1. Heusler Pd2HfAl (Fm-3m): r²SCAN maximum phonon frequency 266 1/cm, average phonon frequency 134 1/cm, Debye temperature from the mean phonon frequency 257 K, maximum phonon gap width Δω_max 82 1/cm, zero-point energy 24.9 meV atom⁻¹, gravimetric heat capacity at constant volume (298 K) 0.228 kJ/(kg K) [experimental value: Debye temperature = 177 K (cubic Heusler, calorimetric, heat capacity)]
2. Bi2CuF12 (P-1): r²SCAN+rVV10 maximum phonon frequency 613 1/cm, highest zone-center longitudinal optical phonon frequency 613 1/cm, average phonon frequency 267 1/cm, Debye temperature from the mean phonon frequency 513 K, maximum phonon gap width Δω_max 43 1/cm, zero-point energy 49.7 meV atom⁻¹
3. Li2CdZrF8 (I-4): r²SCAN maximum phonon frequency 607 1/cm, highest zone-center longitudinal optical phonon frequency 607 1/cm, average phonon frequency 297 1/cm, Debye temperature from the mean phonon frequency 569 K, maximum phonon gap width Δω_max 9 1/cm, zero-point energy 55.2 meV atom⁻¹
4. AlBiO3 (Pcca): r²SCAN maximum phonon frequency 842 1/cm, highest zone-center longitudinal optical phonon frequency 842 1/cm, average phonon frequency 372 1/cm, Debye temperature from the mean phonon frequency 713 K, maximum phonon gap width Δω_max 78 1/cm, zero-point energy 69.1 meV atom⁻¹